Pb2TiO(SeO3)2ClF (P21): theory against experiment

### Volume
| source | value | notes |
|---|---|---|
| r²SCAN | 16.12 Å³/atom | calculated |
| r²SCAN+rVV10 | 15.69 Å³/atom | calculated |
| experiment | 15.90 Å³/atom | 293 K, diffraction |

### Band gap
| source | value | notes |
|---|---|---|
| HSE | 3.69 eV | calculated |
| r²SCAN+rVV10 | 2.74 eV | calculated |
| r²SCAN | 2.79 eV | calculated |
| experiment | 3.34 eV | monoclinic |

### Density
| source | value | notes |
|---|---|---|
| r²SCAN | 5.79 g/cm³ | calculated |
| r²SCAN+rVV10 | 5.95 g/cm³ | calculated |
| experiment | 5.867 g/cm³ | monoclinic, calculated from X-ray cell |